Computed values

Experimentally, KN3 (I4/mcm) has a volume of 16.62 Å³/atom (diffraction).
Task: estimate the r²SCAN+D3 result for tetragonal potassium azide in I4/mcm.
Answer: average volume per atom 15.9 A^3/atom

In the lab, LuIr2 (Fd-3m) shows a = 7.46 Å (diffraction).
Q: What does r²SCAN0 give for LuIr2 in Fd-3m?
A: The cell parameter a is 7.430 Å.

Q: What does AM05 give for monoclinic potassium ytterbium double tungstate?
A: The average volume per atom is 13.1 A^3/atom.

In experiments on Gd2O3 (Ia-3), a = 10.813 Å.
Task: estimate the PBE result for bixbyite gadolinium sesquioxide.
Answer: cell parameter a 10.853 Å